Computed values

FHLa₂SSe [P-6m2, #187], 2 + 2 superlattice by DFT-r2SCAN => E_f -2.60 eV per atom
orthorhombic zinc silicon nitride [Pna2₁, #33], +1% biaxial strain in the (001) plane by r²SCAN+D3(BJ) => wavenumber of the lowest-lying optical phonon at the Brillouin zone centre (negative if imaginary) 144.2 cm⁻¹, direction-averaged optical dielectric constant 4.796, directionally averaged long-wavelength refractive index 2.190; vs observed: ZnSiN2 (Pna21): refractive index = 2.18 (film, at 676.4 nm, in the basal plane, TM guided mode, assumed to be n_y)
CuInLaSr [F-43m, #216], on the lattice of SrLaAuIn by LDA+SOC => electronic density of states near the Fermi level (within about 0.2 eV) 0.796 states/eV per atom, average Fermi velocity 3.788 10⁵ m/s
Ga5Al3P5As3 [P3m1] by DFT-PBEsol => atomic volume 21.1 Å3/atom
AlB₂GaP₄ [Amm2, #38], -3% biaxial strain in the (001) plane by vdW-DF2 => atomic volume 16.0 Å3/atom
AuCu4Ag [F-43m], on the lattice of AuCu4In by r²SCAN+SOC => electronic density of states near the Fermi level (within about 0.2 eV) 0.315 states/eV per atom
InMo₂O₈Sc [P-3m1, #164] by PET-MAD-S 1.6 (machine-learned potential) => wavenumber of the lowest-lying optical phonon at the Brillouin zone centre (negative if imaginary) 17.67 cm⁻¹
diarsenic trioxide (As₂O₃) [P31c, #159], at 10 GPa by DFT-HSE06 => calculated direct band gap 3.452 eV; vs observed: As2O3 (monoclinic, P21/c) at ambient pressure: band gap = 4.0 eV
CsF₆LiNi [P312, #149] by SOGGA => atomic volume 16.0 Å3/atom
CuGaPt₂ [I4/mmm, #139] by DFT-PBEsol => product of resistivity and electron mean free path, averaged over directions 10.37 10⁻¹⁶ Ω m², ρλ figure of merit for basal-plane transport 13.02 10⁻¹⁶ Ω m², ρ_0λ along c 7.364 10⁻¹⁶ Ω m², isotropic Poisson ratio (VRH) 0.355, longitudinal wave velocity of the polycrystalline aggregate 4.474 km s⁻¹, v_t (polycrystal) 2.122 km s⁻¹
Bi₄GeHg₂Si [I-4, #82] by rev-vdW-DF2 => atomic volume 36.3 Å3/atom
LiO₄SbZn [I-4, #82] by AM05 (remark: without LO-TO splitting) => highest phonon wavenumber at q = 0 (without LO–TO splitting) 688 cm⁻¹
CuGaO₆W₂ [R3, #146] by DFT-PBEsol => wavenumber of the lowest-lying optical phonon at the Brillouin zone centre (negative if imaginary) -162.2 cm⁻¹
CaHfNa₂Te₄ [P2/m, #10], at 2 GPa by PET-MAD-S 1.6 (machine-learned potential) => atomic volume 28.7 Å3/atom
BiFFr₂H₅Rb [I4mm, #107] by DFT-PBEsol (remark: doubtful: the cell and its end members may not have kept one structure) => mixing enthalpy with respect to Fm-3m Fr₂RbBiF₆ and Fm-3m Fr₂RbBiH₆ -12.65 meV/atom
GeIrMo [Imma, #74] by DFT-r2SCAN => ρ 13.44 g/cm³, average nearest-neighbor distance 2.496 Å, lattice parameter along the a axis 4.661 Å, lattice parameter b 5.187 Å, c 7.374 Å, average of the 11 shortest interatomic distances from the Ge site 2.748 Å
LaGaSi [P-6m2] by DFT-r2SCAN => ρ 5.829 g/cm³
SnGe [P3m1], at 1.5 GPa by DFT-r2SCAN => dilatation ΔV/V -2.697 %
HgS₂Te₂Zn₃ [R3m, #160] by PET-OMat-S (machine-learned potential) => atomic volume 26.2 Å3/atom
AlAs₂Ga [P3m1, #156], +1% biaxial strain in the (0001) plane by DFT-HSE06 => calculated band gap 1.46 eV
Cd₂RuSc₂ [I4/mmm, #139], on the lattice of Sc2RuZn2 by DFT-PBEsol => electronic density of states near the Fermi level (within about 0.2 eV) 0.412 states/eV per atom
C40 tantalum digermanide, at 20 GPa by DFT-HSE06 => atomic volume 14.5 Å3/atom; vs observed: TaGe2 (P6222) at ambient pressure: volume = 15.79 Å³/atom (diffraction)
HfMg₂O₆Ti [R3, #146], +1.5% uniaxial strain along [0001], other dimensions held by HISS => calculated direct band gap 6.308 eV
CaGe₂PtSi [I4mm, #107], +2.4% biaxial strain in the (110) plane by DFT (LDA) => electronic density of states near the Fermi level (within about 0.2 eV) 0.324 states/eV per atom, strain energy E_s 8.386 meV/atom, average in-plane stress (tensile positive) 3.008 GPa
Ba₄SeTe₃ [Cmmm, #65] by mBEEF (remark: doubtful) => electron effective mass 0.43 m₀
epsilon-Cu₃Sn [Pmmn, #59], +0.8% biaxial strain in the (001) plane by DFT-r2SCAN (remark: without LO-TO splitting) => highest phonon wavenumber at q = 0 (without LO–TO splitting) 213 cm⁻¹
Au₂BaGaMg [I-4m2, #119] by DFT-r2SCAN => ρ_ph(300 K) in the ab plane 23.11 uOhm cm, 300 K lattice-scattering resistivity along c 62.46 uOhm cm, λ 0.542, 300 K electron mean free path 5.683 nm
Hg4CdSe2Te3 [Imm2], +1% biaxial strain in the (010) plane by SOGGA => wavenumber of the lowest-lying optical phonon at the Brillouin zone centre (negative if imaginary) 19.16 cm⁻¹
dicopper oxide (Cu₂O) [Pn-3m, #224] by SCAN+rVV10 => calculated band gap 0.81 eV; vs observed: band gap = 2.17 eV (cuprite)
Ga₃P₂Sb [I-4m2, #119] by HSE03 => calculated direct band gap 1.055 eV; vs observed: Ga3P2Sb (alloy, F-43m): band gap = 1.7 eV (film, spectroscopic ellipsometry)
CoCrSiV [F-43m, #216] by DFT-r2SCAN (remark: doubtful: so small a gap may close between the k-points) => calculated band gap 0.05 eV
Mo₃NbV₂ [C2/m, #12] by DFT-PBEsol => wavenumber of the lowest-lying optical phonon at the Brillouin zone centre (negative if imaginary) 184.6 cm⁻¹